## half-Heusler ErPdSb
vdW-DF3-opt2 results
energy of formation: -1.1 eV/atom

## cubic CaB₆ (calcium hexaboride) in Pm-3m, cubic
r2SCAN meta-GGA results
energy of formation: -0.5 eV/atom
observed: formation enthalpy -28.6 kcal/mol (298 K)

## Mo2S3 in P21/m
revPBE+D3 results
energy of formation: -0.8 eV/atom
observed: formation enthalpy -406.7 kJ/mol (monoclinic, 298 K)

## Ti2GeC MAX phase in P63/mmc
r2SCAN meta-GGA results
energy of formation: -0.9 eV/atom

## orthorhombic K₂PdSe₁₀ in Pbam, orthorhombic
PBE0 results
energy of formation: -0.5 eV/atom

## orthorhombic CsCuZrS₃ in Cmcm, orthorhombic
BEEF-vdW results
energy of formation: -1.3 eV/atom

## L21 Ni₂MnSn
DFT (PBE) results
energy of formation: -0.1 eV/atom
observed: formation enthalpy -119 kJ/mol, or -0.308 eV per atom (give or take 0.03, by high-temperature direct reaction calorimetry)

## Cs2Ag2TiS4 in P42/mcm
HSE06 hybrid DFT results
energy of formation: -1.1 eV/atom